{"compound": "La₄O₄Se₃", "space_group": "Amm2, No. 38", "method": "DFT-r2SCAN", "electronic permittivity by r2SCAN": 7.14}
{"compound": "KVO(SO4)2", "space_group": "P212121", "method": "DFT-r2SCAN", "electronic permittivity by r2SCAN": 3.06}
{"compound": "BiYF₆", "space_group": "P6̄, No. 174", "method": "DFT-r2SCAN", "electronic permittivity by r2SCAN": 2.73}
{"compound": "2H-tungsten diselenide", "space_group": "P6₃/mmc, No. 194", "method": "DFT-r2SCAN", "electronic permittivity by r2SCAN": 11.62}
{"compound": "lead hafnate (PbHfO₃)", "space_group": "R3c, No. 161", "method": "DFT-r2SCAN", "electronic permittivity by r2SCAN": 5.52}
{"compound": "cesium pyrosulfate (Cs₂S₂O₇)", "space_group": "C2, No. 5", "method": "DFT-r2SCAN", "electronic permittivity by r2SCAN": 2.15}
{"compound": "AuRbI₂", "space_group": "I4̄2m, No. 121", "method": "DFT-r2SCAN", "electronic permittivity by r2SCAN": 4.05}
{"compound": "BaCuSF", "space_group": "P4/nmm", "method": "DFT-r2SCAN", "electronic permittivity by r2SCAN": 5.07}
{"compound": "sulvanite-type copper tantalum sulfide", "method": "DFT-r2SCAN", "electronic permittivity by r2SCAN": 5.82}
{"compound": "Ac₂Rb₂SeS₃", "space_group": "Pm, No. 6", "method": "DFT-r2SCAN", "electronic permittivity by r2SCAN": 4.18}
{"compound": "Ba₂PBr", "space_group": "P6₃/mmc, No. 194", "method": "DFT-r2SCAN", "electronic permittivity by r2SCAN": 5.05}
{"compound": "RhAgCs₂Cl₆", "space_group": "Fm3̄m, No. 225", "method": "DFT-r2SCAN", "electronic permittivity by r2SCAN": 4.98}
{"compound": "USrBa₂O₆", "space_group": "R3̄, No. 148", "method": "DFT-r2SCAN", "electronic permittivity by r2SCAN": 3.90}
{"compound": "yttrium oxychloride (YOCl)", "space_group": "R3̄m, No. 166", "method": "DFT-r2SCAN", "electronic permittivity by r2SCAN": 3.35}
{"compound": "Be₂BO₃F", "space_group": "R3̄c, No. 167", "method": "DFT-r2SCAN", "electronic permittivity by r2SCAN": 2.21}
{"compound": "gamma-tellurium dioxide", "space_group": "P2₁2₁2₁, No. 19", "method": "DFT-r2SCAN", "electronic permittivity by r2SCAN": 4.30, "measured": "TeO2 (alpha, tetragonal paratellurite, P41212): electronic permittivity 5.38 (single crystal, along c, 300 K, FT-IR reflectance)"}